CdCl2 (cadmium chloride) in P4_2/mnm, tetragonal by DFT (r2SCAN) → net magnetic moment μ 0.00 μB/atom
ZnGeMoO6 in Pbcn, orthorhombic by hybrid DFT (HSE06) → net magnetic moment μ 0.00 μB/atom
NaGeSiN3 in Cc, monoclinic by DD-RSH-CAM → calculated electronic band gap from the dielectric-dependent range-separated hybrid DD-RSH-CAM 5.84 eV
Sc2ZrGa in Cmcm by DFT (r2SCAN) → net magnetic moment μ 0.52 μB/atom
Ga5CoSm in P4/mmm, tetragonal, (102) slab, no spin by DFT (r2SCAN) → specific surface energy 1.22 J/m²
Si2AsH4 in Fddd, orthorhombic, (010) slab by DFT (r2SCAN) → specific surface energy 0.20 J/m²
Ba3GeO in Pnma, orthorhombic by r2SCANh → net magnetic moment μ 0.00 μB/atom
AgGe23O47 in Pm by DFT (r2SCAN) → bulk modulus B0 232 GPa
EuB2O4 (europium(II) metaborate) in Pccn, orthorhombic, (100) slab by DFT (r2SCAN) → specific surface energy 0.64 J/m²
AlLi3P2 in Cmce, orthorhombic by r2SCAN+rVV10 → formation energy from the elements -0.85 eV per atom
LiNiVO4 (lithium nickel vanadate) in P2/c, monoclinic by r2SCAN+U → atomic volume 9.8 Å^3/atom
Tb2ZnS4 in Pnma by hybrid DFT (HSE06) (remark: 4f levels left out) → calculated bandgap energy 3.30 eV
Pt5ScSi in P4/mmm, tetragonal, (001) slab by DFT (r2SCAN) → WF 5.13 eV
IrRuF6 in R-3, rhombohedral by hybrid DFT (HSE06) → calculated bandgap energy 2.46 eV
Na2Si2O5 (sodium disilicate) in Cmme, orthorhombic by DFT (r2SCAN) → net magnetic moment μ 0.00 μB/atom
Cu16PtTi20P24Te8 in P-3m1, trigonal, (0001) slab by DFT (r2SCAN) (remark: on (0001), next to Pt) → r²SCAN co-adsorption energy of adjacent H2O fragments 0.42 eV
Ge2Sb in C2/m, monoclinic by DFT (r2SCAN) → net magnetic moment μ 0.00 μB/atom
NbTi4N5 in I4/m, tetragonal by DFT (r2SCAN) → formation energy from the elements -1.78 eV per atom
BiAs2PO6 in P-1 by r2SCAN+rVV10 → calculated minimum direct energy gap 2.98 eV
ScTaO4 in Cmmm by hybrid DFT (HSE06) → calculated bandgap energy 4.20 eV
CdBiO2Br in P4mm, tetragonal by r2SCAN+D4 → formation energy from the elements -1.28 eV per atom
IrBa3O6 in P2_1/c, monoclinic by r2SCAN+rVV10 → G-modulus 39 GPa, Young modulus 104 GPa
Co11Dy3B4 in P6/mmm, hexagonal, (0001) slab by DFT (r2SCAN) → adsorption energy of the undissociated NH3 molecule with the r²SCAN meta-GGA -0.90 eV
Pd3Nb in P6_3/mmc, hexagonal, (10-10) slab by DFT (PBEsol) → specific surface energy 1.97 J/m²
InTlF4 in P2_1/m, monoclinic, (100) slab by r2SCAN+rVV10 → specific surface energy 0.28 J/m²
SrIn2S4 (strontium indium sulfide) in Pnma, orthorhombic by r2SCAN+rVV10 → G-modulus 35 GPa, Young modulus 90 GPa
Cd2Ca5Sr2Se3S6 in P-3m1, trigonal, (0001) slab by r2SCAN+rVV10 → specific surface energy 0.72 J/m²
GeS (germanium monosulfide) in Pmc2_1, orthorhombic by r2SCAN+rVV10 → atomic volume 20.9 Å^3/atom; vs lab value: GeS (Pnma): volume 20.48 Å³/atom (diffraction)
ordered K1.5Na0.5SeO4 in C2/c, monoclinic, (10-1) slab by DFT (r2SCAN) → specific surface energy 0.42 J/m²
Sr7CuBi2 in Cmc21 by r2SCAN+rVV10 → maximum local moment m_max 0.12 μB, saturation magnetic polarisation Js 0.03 T, unsigned degree of spin polarisation at EF 56 %
Ac4Be3O9 in Aem2 by hybrid DFT (HSE06) → calculated minimum direct energy gap 5.48 eV
VGeSi in P4/nmm, tetragonal by DFT (r2SCAN) → bulk modulus B0 138 GPa